First-principles data

YIn2N3 in P-3m1 | MACE-MPA-0 (machine-learned potential) | atomic volume 13.7 Å³/atom
monoclinic hafnia, under uniaxial strain of +1% in the [010] direction | HSE06@PBE | theoretical VBM–CBM gap 5.82 eV; vs measured: unstrained HfO2 (P21/c): band gap 5.9 eV
alpha-silicon nitride, biaxially strained by +1.5% in the (0001) plane, cell otherwise fixed | GFN1-xTB (tight binding) | electron band mass 0.87 m_0; vs measured: Si3N4 (amorphous): electron mass 0.5 m_e (film, approximate value)
FeCoNi6 in P4/mmm | PET-OMat-S (machine-learned potential) | G_H 93.33 GPa | polycrystalline Young's modulus (Hill) 237.6 GPa | elastic constant C11 249.7 GPa | elastic constant C12 136.8 GPa | elastic constant C13 136.3 GPa | elastic constant C33 249.6 GPa
Ba2MnMoO6 in Fm-3m, +1.5% isotropic strain within the (001) plane | RPBE | net spin moment 0.39 Bohr magnetons per atom
Sn2OF2 in C2/m, -1% isotropic strain within the (001) plane | rev-vdW-DF2 | electron band mass 0.55 m_0
R-niobium(V) oxide in C2/m, +2% strain along the [100] axis, no transverse cell relaxation | PW91 | directionally averaged hole effective mass (harmonic mean) 2.134 m_0 | E_strained − E_unstrained 4.350 meV atom⁻¹ | uniaxial tensile stress (negative in compression) 5.075 GPa
Al3GaAs4 in P-43m, +4.5% biaxial strain in the (111) plane | HSE06 hybrid DFT (remark: doubtful: it includes the strain energy of another functional's geometry) | E_strained − E_unstrained 67.20 meV atom⁻¹
CoAl in P213 | DFT (PBEsol) | atomic volume 11.7 Å³/atom
Cs2Ge2Br3I3 in Cm | GW (G₀W₀@PBEsol) | theoretical lowest direct bandgap 0.934 eV
Nb2S3Se in P3m1, at p = 1.5 GPa | MS2 | electronic density of states near the Fermi level (within about 0.2 eV) 0.858 states/eV per atom
Si2CGe in P3m1, -3.6% uniaxial strain along [0001] | DFT (PBEsol) | electronic density of states near the Fermi level (within about 0.2 eV) 0.231 states/eV per atom | mean carrier speed at the Fermi energy 5.029 10⁵ m/s | E_strained − E_unstrained 14.09 meV atom⁻¹ | uniaxial tensile stress (negative in compression) -9.113 GPa
HfZrS4 in Cmmm | DFT-LDA (remark: doubtful: it includes the strain energy of another functional's geometry) | structural energy difference relative to the P-4m2 form -81.86 meV atom⁻¹
NbRh in Pmma, under uniaxial strain of -2% in the [010] direction | r2SCAN meta-GGA | d_max from Nb to its first coordination shell 3.012 Å | mean transverse strain ε_trans 0.538 %
TaNb2CN2 in P-6m2 | PET-OMAD-S (machine-learned potential) (remark: without LO-TO splitting) | ω_max(Γ) 658 cm⁻¹
Rb2HI in P4/mmm, at 1 GPa | DFT (PBE) | theoretical lowest direct bandgap 3.304 eV
pyrochlore lanthanum dititanate, under uniaxial strain of +3% in the [110] direction | PET-OMAD-S (machine-learned potential) | atomic volume 12.9 Å³/atom; vs measured: unstrained La2Ti2O7 (P21): volume 12.65 Å³/atom (diffraction)
Ga2AlAs3 in Cm | GFN1-xTB (tight binding) | atomic volume 23.2 Å³/atom
Cs2SeBrF6 in Fm-3m | PET-MAD-S 1.6 (machine-learned potential) | longitudinal wave velocity of the polycrystalline aggregate 2.373 km/s | transverse sound velocity v_t of the polycrystalline aggregate 0.982 km/s | Debye temperature from elastic constants 116.9 K
Li2Ba2Cd3Sn3 in Cm | PET-OMAD-S (machine-learned potential) | E_f -0.40 eV per atom
NbWReS6, nanosheet, isotropic in-plane strain of +3.6% | DFT (PBE) | electron band mass 1.13 m_0
Ge5SnN8 in I-4 | PET-OMat-S (machine-learned potential) | G_H 81.33 GPa | polycrystalline Young's modulus (Hill) 209.3 GPa | elastic constant C11 230.0 GPa | elastic constant C12 131.2 GPa | elastic constant C13 131.3 GPa | elastic constant C33 223.3 GPa
CoAg in R-3m | LAK | theoretical VBM–CBM gap 0.00 eV
YScSi2O7 in C2 | PBE0 | theoretical VBM–CBM gap 7.54 eV